DFT results

r²SCAN+rVV10 predicts that orthorhombic Al1 Ba1 Cu2 Se4 (I222) has a nearest-neighbour Cu–Se distance of 2.33 angstrom, a nearest-neighbour Al–Se distance of 2.38 angstrom and a nearest-neighbour Ba–Se distance of 3.24 angstrom.

DFT-r2SCAN predicts that Ca3Mg2Ni13 (R-3m) (remark: metallic, and in good metals electrons carry most of the heat) has a Pugh's ratio B/G of 2.01, a longitudinal sound velocity of 5.67 km s⁻¹, a transverse elastic wave velocity vt of 3.10 km s⁻¹, an average sound velocity of 3.45 km s⁻¹, a Debye temperature of 429 K and a lower limit of lattice thermal conductivity of 1.1 W/m·K.

DFT-r2SCAN gives monoclinic Mg1 Y1 Zn11 (C2/m) an unscreened Drude plasma frequency ħω_p of 5.49 eV, an unscreened plasma energy (minimum over polarisation directions) of 4.73 eV, a lowest bulk plasmon energy of 12.26 eV, a plasmonic figure of merit −ε′/ε″ at 633 nm of 0.16, a solar absorptance of an opaque sample of 30 % and a daylight transmission at 10 nm thickness of 10 %.

DFT-r2SCAN predicts that Ti9C2O4 (P-3c1) has a nearest-neighbour Ti–C distance of 2.07 angstrom and a nearest-neighbour Ti–O distance of 2.09 angstrom.

DFT-r2SCAN predicts that monoclinic As2 Pt1 S3 Y6 (C2/m) has a bulk modulus of 84 GPa.

r²SCAN+rVV10 shifted to the HSE06 gap predicts that NaSr2SbO (P4/mmm) has an ordinary-ray index of refraction at a wavelength of 589 nm of 2.87 and a refractive index for 589 nm light polarised parallel to the c-axis of 2.75.

DFT-r2SCAN predicts that monoclinic Pt4 Ti2 Zn3 (C2/m) has an average interband ε₂ between 800 and 2500 nm of 34.

r²SCAN shifted to the HSE06 gap gives LuSc3(BO3)4 (P-1) an index of refraction at 589 nm along a principal axis tilted 30° from b of 1.78, a principal refractive index at 589 nm (7° from a) of 1.85 and a principal index of refraction at λ = 589 nm with vibration direction 45° from c of 1.85.

r²SCAN+rVV10 gives rhombohedral Bi1 Ga1 I6 Tl2 (R3) an average Bader volume of Tl of 36.0 Å^3, an average Bader volume of Bi of 24.6 Å^3, an average Bader volume of Ga of 21.9 Å^3 and an average Bader volume of I of 50.6 Å^3.

r²SCAN+rVV10 predicts that rhombohedral Er3 K3 S8 Sn1 (R-3m) has a nearest-neighbour Sn–S distance of 2.61 angstrom, a nearest-neighbour Er–S distance of 2.70 angstrom and a nearest-neighbour K–S distance of 3.15 angstrom.

r²SCAN+rVV10 gives monoclinic C16H8Br2O4 (C2/c) an energy above the convex hull of 394 meV atom⁻¹, a cohesion energy of 5.27 eV atom⁻¹ and a D_calc of 2.07 g/cm³.

DFT-r2SCAN gives hexagonal Cu1 Gd1 Mg1 (P-62m) an average net Bader charge per Gd atom of 1.23 e, an average net Bader charge per Mg atom of 1.22 e and an average net Bader charge per Cu atom of -2.45 e.

DFT-r2SCAN gives CuCoHfS4 (Imma) a hole effective mass along [100] of 0.61 mₑ, a hole effective mass along c of 1.3 mₑ and an effective mass of holes in the b direction of 1.4 mₑ.

DFT-r2SCAN gives tetragonal Al2 Cr1 Cu4 Ti1 (P4/mmm) a n(Ti 3d) per atom summed over filled states of 3.0, a normalized first moment of the occupied Ti 3d projected density of states about EF of -2.21 eV, a n(Cr 3d) per atom summed over filled states of 5.1, a normalized first moment of the occupied Cr 3d projected density of states about EF of -1.94 eV, a n(Cu 3d) per atom summed over filled states of 9.7 and a normalized first moment of the occupied Cu 3d projected density of states about EF of -3.74 eV.

DFT-r2SCAN gives rhombohedral Al2 Bi2 O7 Sr1 (R32) a bulk modulus of 61 GPa.

DFT-r2SCAN predicts that orthorhombic Al1 Zr1 (Pbcm) has an ε2^inter(0.5 eV) of 68, an ε2^inter(0.75 eV) of 47, an ε2^inter(1 eV) of 40, an ε2^inter(1.25 eV) of 32, an ε2^inter(1.5 eV) of 28 and an ε2^inter(2 eV) of 20.

DFT-r2SCAN gives tetragonal Au1 Ca3 Rh2 (P4/mmm) an average net Bader charge per Ca atom of 1.30 e, an average net Bader charge per Rh atom of -1.38 e and an average net Bader charge per Au atom of -1.12 e.

DFT-r2SCAN gives orthorhombic Cl1 Cs1 N1 O4 Tc1 (P212121) an average volume per atom of 19.7 A^3/atom. When it is measured, the volume is 19.44 Å³/atom (diffraction).

DFT-r2SCAN gives NiPtAl (I4mm) a nearest-neighbour Ni–Al distance of 2.43 angstrom and a nearest-neighbour Pt–Al distance of 2.58 angstrom.

DFT-r2SCAN gives trigonal Ag6 Cl1 F3 Mo2 O7 (P3m1) a formation energy per atom of -1.40 eV atom⁻¹.

DFT-r2SCAN predicts that orthorhombic Al6 Au2 Ga1 (Immm) has an average volume per atom of 18.1 A^3/atom.

r²SCAN+rVV10 predicts that orthorhombic Na3 Po1 S2 (Ibam) has an ε2^inter(0.5 eV) of 5.8, an ε2^inter(0.75 eV) of 1.2, an ε2^inter(1 eV) of 1.4, an ε2^inter(1.25 eV) of 1.3, an ε2^inter(1.5 eV) of 2.5 and an ε2^inter(2 eV) of 2.9.

r²SCAN+rVV10 predicts that orthorhombic Bi1 Cl2 F6 Np1 (Pmmn) has a net spin moment of 0.00 μ_B/atom.

r²SCAN+rVV10 gives trigonal P1 Pb1 Rb1 (P3m1) an effective mass of electrons in the (001) plane of 0.17 mₑ and an electron mass parallel to the c-axis of 0.30 mₑ.